## MnSc2Se4 in Fd-3m, uniaxial [001] strain of -4.5%, laterally clamped
r²SCAN results
magnetic moment: 0.71 μB per atom
expt.: unstrained MnSc2Se4 (Fd-3m): saturation moment per atom 0.6786 μB (single crystal, in a saturating field, 0.5 K, pulsed-field magnetization to 23 T)

## layered MnLi2O3, -0.8% axial strain in the [010] direction
PBE+U results
magnetic moment: 0.00 μB per atom

## RuZrCaPbO6 in F-43m
GGA-PBEsol results
magnetic moment: 0.20 μB per atom

## GaCuFeCr in P4mm
LDA results
magnetic moment: 0.00 μB per atom

## MoTa2VO8 in Cm, +1% biaxial strain in the (001) plane
HSEsol results
magnetic moment: 0.25 μB per atom

## VRuBi2O6 in P4/mmm, at a pressure of 8 GPa
PBEsol+U+D3(BJ) results
remark: doubtful
magnetic moment: 0.07 μB per atom

## ordered CrSe0.5Te0.5 in Amm2
GGA-PBEsol results
magnetic moment: 0.00 μB per atom

## V3Mn9O16 in C2
r²SCAN results
magnetic moment: 0.10 μB per atom

## ordered CsNiCl1.5I1.5 in Cm, ferromagnetic (001) planes stacked antiferromagnetically
r²SCAN results
magnetic moment: 0.00 μB per atom

## MnCoPd3Pt3 in Pmm2, +6.75% shear strain between [010] and [100]
GGA-PBE results
magnetic moment: 0.94 μB per atom

## Ti2TaBa3O9 in P4/mmm, -4.5% axial strain in the [100] direction
GGA-PBEsol results
magnetic moment: 0.00 μB per atom

## Bi4Cr8Ba3 in P63mc
GGA-PBE results
magnetic moment: 0.60 μB per atom

## AlCeSrO4 in I4mm
mBJ results
magnetic moment: 0.14 μB per atom

## ReWSSe3 in P3m1
PBE+D3(BJ) results
magnetic moment: 0.05 μB per atom

## CrHf4NbN6 in P-3m1, -1.2% uniaxial strain along [0001]
GGA-PBEsol results
magnetic moment: 0.14 μB per atom

## Mn3CoLi2O8 in R-3m
GGA-PBE results
magnetic moment: 0.57 μB per atom